{"compound": "Ca2Sb", "space_group": "I4/mmm, #139", "method": "DFT (PBEsol)", "mean atomic volume [A^3/atom]": 31, "experiment": "Ca2Sb (I4mm): volume 30.04 Å³/atom (diffraction)"}
{"compound": "Ga2AlAs3", "space_group": "Pm, #6", "method": "GFN1-xTB (tight binding)", "mean atomic volume [A^3/atom]": 23}